Simulation summary

According to HSE06+D3, alpha-cadmium(II) sulfate has an a of 6.522 Å, a b-axis length of 4.702 Å and a lattice constant c of 4.735 Å. In the lab, it shows a = 6.558, b = 4.698, c = 4.719 Å (diffraction, on the paper's own axes).